Computed values

According to DFT-r2SCAN, the Ti-Mo compound TiMo<sub>7</sub> [P4/mmm, no. 123] has a unit-cell parameter a of 4.448 Å, a unit-cell parameter c of 6.309 Å, a D<sub>calc</sub> of 9.573 g cm⁻³ and an average nearest-neighbour interatomic distance of 2.724 Å.
According to PBE0-1/3, ZrS<sub>2</sub>Br<sub>2</sub> [C2/m, no. 12] (-1% (001) biaxial strain) has a calculated E<sub>g</sub> (direct) of 3.726 eV.
According to DFT-PBEsol, SrSn2Se3 [Immm] has a frequency of the highest optical mode at Γ in the computed cell of 174.7 cm^-1.
According to revM11, C40 CrSi2 [P6222] (-1.5% biaxial strain in the (0001) plane, other dimensions held) has a calculated energy band gap of 6.15 eV. In the lab, unstrained CrSi2 (C40 hexagonal, P6222) shows a band gap of 0.35 eV (indirect).
At the DFT (LDA) level, the barium osmium oxide BaOsO<sub>3</sub> [Pm-3m, no. 221] (under 16 GPa pressure) shows a D(E) averaged from about 0.2 eV below to about 0.2 eV above E<sub>F</sub> of 0.738 states/eV per atom.
According to BEEF-vdW, the Ni-Pt-Al compound NiPtAl<sub>2</sub> [P4/mmm, no. 123] has a formation energy per atom of -0.77 eV per atom.
At the DFT-PBEsol level, the Ta-W compound Ta<sub>5</sub>W [Cmmm, no. 65] shows a D(E) averaged from about 0.2 eV below to about 0.2 eV above E<sub>F</sub> of 1.102 states/eV per atom.
At the DFT (LDA) level, the iron tin germanide Fe<sub>2</sub>SnGe [P4/mmm, no. 123] shows a C<sub>33</sub> of 322.4 GPa, a C<sub>44</sub> of 39.31 GPa, a VRH Poisson's ratio of 0.365, a longitudinal acoustic velocity (polycrystalline average) of 5.287 km s⁻¹, a transverse acoustic velocity v<sub>T</sub> in polycrystalline form of 2.440 km s⁻¹ and an elastic Debye temperature θ<sub>D</sub> of 349.3 K.
At the DFT-HSE06 level, the Rh-Ir-Al compound RhIr<sub>2</sub>Al<sub>4</sub> [R-3m, no. 166] shows a cell volume per atom of 14.6 A^3/atom.
According to optB86b-vdW, MgSc<sub>2</sub>CSn [P4/mmm, no. 123] has a D(E) averaged from about 0.2 eV below to about 0.2 eV above E<sub>F</sub> of 0.143 states/eV per atom.
At the DFT-HSE06 level, ZrNbAl4 [F-43m] shows a D(E) averaged from about 0.2 eV below to about 0.2 eV above E<sub>F</sub> of 0.352 states/eV per atom.
At the DFT-PBEsol level, the barium cadmium silver germanide BaCdAgGe<sub>2</sub> [I-4m2, no. 119] shows an ab-plane ρ × λ of 20.58 10⁻¹⁶ Ω m², a c-axis resistivity–mean free path product of 19.47 10⁻¹⁶ Ω m², a VRH Poisson's ratio of 0.253, a longitudinal acoustic velocity (polycrystalline average) of 3.865 km s⁻¹, a transverse acoustic velocity v<sub>T</sub> in polycrystalline form of 2.222 km s⁻¹ and an elastic Debye temperature θ<sub>D</sub> of 258.2 K.
At the DFT-r2SCAN level, HfTaN [P4/nmm] shows a D(E) averaged from about 0.4 eV below to about 0.4 eV above E<sub>F</sub> of 0.435 states/eV per atom and a frequency of the highest optical mode at Γ in the computed cell of 588.2 cm^-1.
According to SCAN, the barium calcium phosphide BaCa<sub>2</sub>P<sub>2</sub> [P-3m1, no. 164] (remark: doubtful: it includes the strain energy of another functional's geometry) has a formation energy per atom of -1.34 eV per atom.
According to PET-OMAD-S (machine-learned potential), Ir3CuAl4 [P4/mmm] has a cell volume per atom of 13.3 A^3/atom.
According to DFT-r2SCAN, low quartz (SiO<sub>2</sub>) (remark: without LO-TO splitting) has a highest-frequency Γ mode without LO–TO splitting of 1163 cm^-1. When SiO2 (P3221) is measured, the highest zone-centre phonon is 1157 cm⁻¹ (1.5 K, infrared reflectivity fit).